As measured, unstrained GaP (zinc blende, F-43m) has a highest zone-centre phonon of 367.3 cm⁻¹ (300 K, Raman scattering). SevenNet-l3i5+D3(BJ) (machine-learned potential) gives gallium(III) phosphide (space group P6₃mc) (with the lattice vectors of GaAs) (remark: without LO-TO splitting) a maximum zone-center phonon frequency (no LO-TO splitting) of 316 cm^-1.
PET-OMat-S (machine-learned potential) gives Al1 As1 In1 Sb1 (space group Pmm2) (with the lattice vectors of InAlPSb) (remark: without LO-TO splitting) a maximum zone-center phonon frequency (no LO-TO splitting) of 334 cm^-1.